Computed values

compound, symmetry, system, method, remark, result, experiment
TiO, P63/mmc, -, WC, -, average DOS within approximately ±0.2 eV of the Fermi level 0.418 states/eV per atom; mean magnitude of the group velocity on the Fermi surface 3.527 10⁵ m/s, -
Au2InSn, P-6m2, -, DFT-PBEsol, doubtful, average nearest-neighbour interatomic distance 2.806 Å; length of lattice vector c 5.580 Å, -
AuCu3-type ScIn3, Pm-3m, -, DFT (LDA), -, average DOS within approximately ±0.2 eV of the Fermi level 0.490 states/eV per atom; mean magnitude of the group velocity on the Fermi surface 6.023 10⁵ m/s, -
half-Heusler ScNiSb, F-43m, "+1% biaxial strain in the (111) plane, other dimensions held", DFT-HSE06, -, calculated energy band gap 0.4 eV, unstrained ScNiSb (F-43m): band gap = 0.38 eV (Arrhenius fit of resistivity)
CdZnTe2, R3m, -, Stillinger-Weber (force field), -, volume per atom 31 Å³ per atom, -
LiRhIn2, Fm-3m, -, PET-OMAD-S (machine-learned potential), without LO-TO splitting, highest phonon wavenumber at q = 0 (without LO–TO splitting) 335 cm-1, -
Li3Au, Fm-3m, -1.5% strain applied along the [001] axis, PET-OMAD-S (machine-learned potential), -, "strain energy per atom 0.077 meV per atom; uniaxial stress (+ tensile, − compressive) -0.129 GPa", -
B2 HfRu, Pm-3m, -, revPBE+SOC, -, calculated energy band gap 0.0 eV, -
α-quartz silica, -, (0001) plane strained biaxially by -1%, DFT (LDA), -, CBM effective mass 0.59 m_0, "SiO2 (amorphous): electron mass = 0.5 m_e (film, tunnelling effective mass, thermally grown thin oxide, Fowler-Nordheim tunnelling)"
LiZnP, F-43m, -, PET-OMat-S+D3(BJ) (machine-learned potential), -, lowest zone-centre optic mode frequency (negative when imaginary) 247.7 cm-1; average κL at room temperature 12.46 W/m·K; lattice thermal conductivity (κxx + κyy + κzz)/3 at room temperature with one isotope per element 12.87 W/m·K, -
GaBPSb, P3m1, pressurized to 6 GPa, HSE06@PBE, -, calculated minimum direct band gap 1.757 eV, -
ZnHgSe2, P3m1, -, DFT-PBE, without LO-TO splitting, highest phonon wavenumber at q = 0 (without LO–TO splitting) 195 cm-1, -
BGaP2, P-4m2, -, DFT-PBE, -, directional harmonic mean hole mass ⟨1/mh*⟩⁻¹ 0.245 m_0, -
ceria (cerium dioxide), Fm-3m, (001) plane strained biaxially by +0.75%, DFT-HSE06, -, calculated minimum direct band gap 3.584 eV, "unstrained CeO2 (cubic fluorite, Fm-3m): smallest direct gap = 3.27 eV (powder, UV-vis absorption)"
B2 YAu, -, -, DFT-r2SCAN, -, volume per atom 23 Å³ per atom, volume = 22.54 Å³/atom (diffraction)
Al2PSb, P3m1, at 2 GPa, HSE06@PBE, -, calculated energy band gap 1.0 eV, -